DFT results

Crystal & Space group & Functional & Remark & Volume [Å³ per atom] & measured \\
\hline
Zr4SeS7 & R3m & GFN1-xTB (tight binding) & - & 24.8 & - \\
I$_{6}$KLaNa$_{2}$ & R3, rhombohedral & BLYP+D3(BJ) & - & 39.9 & - \\
AcHO & F$\bar{4}$3m, cubic & DFT (r2SCAN) & - & 17.1 & - \\
Pb$_{2}$S$_{3}$SeSn$_{2}$ & R$\bar{3}$m, rhombohedral & SevenNet-0 (machine-learned potential) & - & 26.8 & - \\
AlAsB$_{3}$Sb$_{3}$ & Pmm2, orthorhombic & DFT (r2SCAN) & - & 19.5 & - \\
Ba4AgP & P2/m & DFT (PBEsol) & - & 48.2 & - \\
La6As2SbBi2P & C2/m & MACE-MPA-0 (machine-learned potential) & - & 32.6 & - \\
CdLiRbS$_{2}$ & C2/m, monoclinic & DFT (PBEsol) & - & 25.2 & - \\
BaSn2O3 & Cmcm & MACE-MPA-0 (machine-learned potential) & - & 21.8 & - \\
NaCl-type cadmium telluride & - & LAK & - & 30.1 & CdTe (F-43m): volume = 34.01 Å³/atom (diffraction) \\
Ge$_{2}$Pb$_{4}$Se$_{5}$Te & C2/m, monoclinic & DFT (PBEsol) & - & 26.7 & - \\
Al$_{2}$InP$_{2}$Sb & Imm2, orthorhombic & r²SCAN+D3(BJ)-ATM & - & 24.6 & - \\
Ba$_{2}$O$_{2}$S$_{2}$Si & P2$_{1}$/m, monoclinic & hybrid DFT (HSE06) & - & 22.2 & - \\
Au$_{2}$SrZn$_{2}$ & I4/mmm, tetragonal & r²SCAN+D3(BJ) & - & 20.9 & - \\
CCa$_{4}$Fe$_{4}$N$_{3}$P$_{4}$ & I4mm, tetragonal & DFT (r2SCAN) & - & 13.5 & - \\
Ca$_{2}$I$_{6}$Pb & P$\bar{3}$1m, trigonal & DFT (LDA) & - & 37.5 & - \\
CuPt$_{6}$Zr & P4/mmm, tetragonal & DFT (PBEsol) & - & 15.1 & - \\
Y2Pt10Al3Ga & Amm2 & PET-OMAD-S (machine-learned potential) & - & 15.5 & - \\
MgP$_{2}$ & Pna2$_{1}$, orthorhombic & DFT (PBEsol) & - & 22.9 & - \\
FeNi2 & P-62m & DFT (PBEsol) & - & 10.7 & - \\
Pb$_{3}$Y & Pm$\bar{3}$m, cubic & PET-OMAD-S (machine-learned potential) & - & 27.8 & volume = 27.89 Å³/atom (diffraction) \\
Al$_{6}$FeSi$_{2}$ & P$\bar{6}$2m, hexagonal & DFT (PBEsol) & - & 15.1 & - \\
In2Al2PSb3 & Cmm2 & DFT (PBEsol) & - & 29.3 & - \\
Pd$_{6}$TaZn & P4/mmm, tetragonal & PET-MAD-S 1.6 (machine-learned potential) & - & 14.9 & - \\
As$_{6}$Ca$_{4}$Cu$_{8}$GeSi & I$\bar{4}$2m, tetragonal & DFT (r2SCAN) & - & 17.3 & - \\
Hf2CuIn & I4/mmm & DFT (r2SCAN) & - & 18.9 & - \\
Ga2Al3PSb3As & C2 & DFT (PBEsol) & doubtful: it relaxed to a cell whose proportions differ from the given one's by over 8% & 25.8 & - \\
Hg$_{4}$S$_{3}$Te & Pm, monoclinic & DFT (r2SCAN) & - & 28.3 & - \\
RhS$_{8}$Sb$_{3}$ & R$\bar{3}$m, rhombohedral & r²SCAN+D3(BJ) & - & 21.7 & - \\
As$_{2}$CdMgO$_{2}$Y$_{2}$ & P$\bar{4}$m2, tetragonal & hybrid DFT (HSE06) & - & 18.6 & - \\
MnPbTeO6 & P312 & DFT (PBEsol) & not the ground state & 13.5 & - \\
AsCoTe & P2$_{1}$3, cubic & DFT (r2SCAN) & - & 17.9 & - \\